Calculated properties

When CrVP2 [P-3m1] is calculated with PET-OMat-S (machine-learned potential), the lowest optical phonon frequency at Γ (imaginary shown as negative) is 237.8 cm⁻¹. We ran DFT-PBEsol on B2 TiAu (remark: doubtful) and found that its magnetic moment is 0.3 μB/atom. When CeRhIn5 [P4/mmm] is calculated with DFT-PBE, the a is 4.713 angstrom, the unit-cell parameter c is 7.574 angstrom, the volumetric mass density is 8.067 g/cc, the average nearest-neighbour interatomic distance is 2.932 angstrom, the d_min(In–first shell) is 2.788 angstrom and the longest In bond length in the first coordination shell is 3.332 angstrom. Experiment gives it a = 4.652, c = 7.544 Å (single crystal, single-crystal X-ray diffraction). When FeSeS [Pmn21] (-2.4% biaxial strain in the (100) plane) is calculated with PET-OMAD-S (machine-learned potential), the lowest optical phonon frequency at Γ (imaginary shown as negative) is 170.0 cm⁻¹. When TaNbS5 [Amm2] is calculated with DFT-PBEsol, the V/N is 24 Å3/atom. We ran DFT-PBE on cesium tetrachlorochromate(II) (Cs2CrCl4) [I4/mmm] (-1% biaxial strain in the (001) plane) and found that its V/N is 32 Å3/atom. When Nb2Ta3Ru3 [R-3m] (at 6 GPa) is calculated with DFT-PBE, the (V − V_0)/V_0 is -2.722 %. We ran DFT (r2SCAN) on RbLiMnO3 [Cmcm] and found that its magnetic moment is 0.0 μB/atom. We ran DFT-PBE on a sheet of In4N3Cl3 (remark: doubtful) and found that its hole effective mass m_h* harmonically averaged over directions is 0.200 m_e. When NiCu [I41/amd] is calculated with LAK (remark: doubtful), the mean density of states in a window of roughly ±0.2 eV centred on E_F is 1.063 states/eV per atom. When a sheet of lead(II) oxide (PbO) (+1% biaxial strain in its plane) is calculated with HSE06@PBE, the theoretical smallest direct gap is 3.455 eV. When HfNb2N3 [I4/mmm] (+2% uniaxial strain along [001], other dimensions held) is calculated with DFT-PBEsol, the mean density of states in a window of roughly ±0.2 eV centred on E_F is 0.360 states/eV per atom, the strain energy per atom is 6.946 meV/atom and the uniaxial stress σ (positive in tension) is 9.990 GPa. When CsCl-type RuSi [Pm-3m] (-3% uniaxial strain along [110], other dimensions held) is calculated with DFT-PBE (remark: doubtful), the mean density of states in a window of roughly ±0.2 eV centred on E_F is 0.121 states/eV per atom. We ran PET-MAD-S 1.6 (machine-learned potential) on TiMo [Cmmm] and found that its energy relative to the Pmm2 phase is 10.23 meV/atom. When In4AsSb3 [Amm2] is calculated with DFT-PBEsol, the volumetric mass density is 5.662 g/cc, the average nearest-neighbour interatomic distance is 2.734 angstrom, the a is 4.534 angstrom, the cell length b is 9.072 angstrom, the unit-cell parameter c is 12.83 angstrom and the average distance from the In site to its 4 nearest neighbors is 2.778 angstrom. We ran PET-OMat-S (machine-learned potential) on Eu2HgAl [Fm-3m] and found that its heat of formation is -0.4 eV per atom. When Ga2AlPAs2 [P3m1] (-0.75% biaxial strain in the (11-20) plane) is calculated with DFT (r2SCAN), the hole effective mass m_h* harmonically averaged over directions is 0.195 m_e, the strain energy per atom is 1.340 meV/atom and the mean in-plane stress (negative in compression) is -1.312 GPa. When VZrC2 [P4/mmm] (on the lattice of HfZrC2) is calculated with DFT-PBE, the mean density of states in a window of roughly ±0.2 eV centred on E_F is 0.595 states/eV per atom, the average v_F is 3.391 10⁵ m/s, the spin polarization near the Fermi level is 14.76 %, the modulus of rigidity (Hill average) is 114.0 GPa, the Young's modulus (Voigt–Reuss–Hill average) is 262.9 GPa and the C11 is 302.6 GPa. We ran DFT-PBE on Co3Al [P-3m1] (-3% uniaxial strain along [11-20]) and found that its mean density of states in a window of roughly ±0.4 eV centred on E_F is 0.991 states/eV per atom, its largest atomic spin magnetic moment is 1.721 Bohr magnetons, its strain energy per atom is 8.283 meV/atom and its uniaxial stress σ (positive in tension) is -8.083 GPa. When W2IrPt [Pmm2] is calculated with DFT-PBEsol, the V/N is 15 Å3/atom. We ran DFT-PBEsol on Fe7Co5Ni2 [P2/m] (-1% biaxial strain in the (001) plane) and found that its magnetic moment is 2.1 μB/atom. When SrGeTeS6 [P-31m] is calculated with PET-OMAD-S (machine-learned potential), the heat of formation is -0.3 eV per atom. We ran DFT-PBEsol on silica (SiO2) [Fddd] (+1% uniaxial strain along [100], other dimensions held) and found that its theoretical energy gap is 5.5 eV. In experiments on unstrained SiO2 (phase not stated), the band gap is 8.8 eV (approximate value). When Rb3NbO8 [I-42m] is calculated with SevenNet-0 (machine-learned potential), the V/N is 18 Å3/atom.